Computed values

## Mg2Zn3Se2Te3 (R3m)
hybrid DFT (HSE06) results
calculated minimum direct energy gap: 1.859 eV
directional harmonic mean hole mass ⟨1/m<sub>h</sub>*⟩⁻¹: 0.319 m_0

## In<sub>2</sub>Ca<sub>2</sub>S<sub>5</sub> (P-3m1), +1.6% biaxial strain parallel to (0001)
HSE06+D3 results
unit-cell edge length a: 4.080 Å
lattice constant c: 16.05 Å
ρ<sub>calc</sub>: 3.373 g/cm^3
average distance from each atom to its closest neighbor: 2.555 Å
shortest center-to-vertex distance in the In coordination polyhedron: 2.363 Å
d<sub>max</sub> from In to its first coordination shell: 2.556 Å

## MoAs2 (C2/m)
DFT-PBEsol results
θ<sub>D</sub>^el: 441.7 K

## MgZr3N (Pmmm)
hybrid DFT (HSE06) results
remark: without LO-TO splitting
highest Γ-point phonon frequency: 588 cm^-1

## CuAl2-type NiZr<sub>2</sub>, ε_[110] = +2.25%, uniaxial
PET-OMat-S (machine-learned potential) results
wavenumber of the lowest-lying optical phonon at the Brillouin zone centre (negative if imaginary): 102.3 cm^-1

## YB<sub>2</sub>C<sub>2</sub> (I4/mcm)
DFT (r2SCAN) results
ρ<sub>calc</sub>: 4.365 g/cm^3
average distance from each atom to its closest neighbor: 1.751 Å
unit-cell edge length a: 5.332 Å
lattice constant c: 7.201 Å
average of the 16 shortest interatomic distances from the Y site: 2.716 Å

## CdTa2O6 (C2/m)
SevenNet-l3i5 (machine-learned potential) results
remark: without LO-TO splitting
highest Γ-point phonon frequency: 817 cm^-1

## Ga3Al2P2Sb3 (R3m)
DFT-PBEsol results
mean atomic volume: 25.1 Å^3/atom

## Ga<sub>2</sub>InTe<sub>2</sub> (R3m)
DFT (r2SCAN) results
remark: without LO-TO splitting
highest Γ-point phonon frequency: 148 cm^-1

## Al<sub>4</sub>SiC<sub>4</sub> (P6<sub>3</sub>mc), +1.5% biaxial strain parallel to (0001)
DD-PBE0 results
calculated bandgap energy: 1.97 eV
experiment: unstrained Al4SiC4 (hexagonal wurtzite-type Al4SiC4, P63mc): band gap 2.5 eV (phase modulated spectroscopic ellipsometry)

## SrP4 (P21/c)
PET-OMAD-S (machine-learned potential) results
G<sub>H</sub>: 17.78 GPa
Hill-averaged Young's modulus: 46.89 GPa
Hill-averaged Poisson ratio: 0.319
aggregate compressional wave velocity V<sub>P</sub>: 4.829 km/s
polycrystalline shear wave velocity: 2.490 km/s
θ<sub>D</sub>^el: 285.8 K

## SnBi<sub>12</sub>O<sub>20</sub> (I23), -3.6% [111] uniaxial strain, lateral dimensions fixed
DFT (r2SCAN) results
elastic strain energy: 6.881 meV per atom
σ (uniaxial, tension positive): -3.881 GPa

## Cu<sub>4</sub>FeS<sub>4</sub> (I-42m), 4.5 GPa
PET-OMat-S (machine-learned potential) results
wavenumber of the lowest-lying optical phonon at the Brillouin zone centre (negative if imaginary): 75.61 cm^-1

## Ga<sub>2</sub>In<sub>2</sub>LuN<sub>5</sub> (Imm2)
hybrid DFT (HSE06) results
calculated bandgap energy: 1.57 eV

## NiPd<sub>2</sub>V (P4/mmm), constrained to the VPd<sub>2</sub>Au lattice
DFT (r2SCAN) results
average distance from each atom to its closest neighbor: 2.762 Å
average of the 12 shortest interatomic distances from the Ni site: 2.777 Å

## Fe<sub>2</sub>Mn<sub>4</sub>GeSi (P-4m2), 16 GPa
PET-OMat-S (machine-learned potential) results
wavenumber of the lowest-lying optical phonon at the Brillouin zone centre (negative if imaginary): 162.7 cm^-1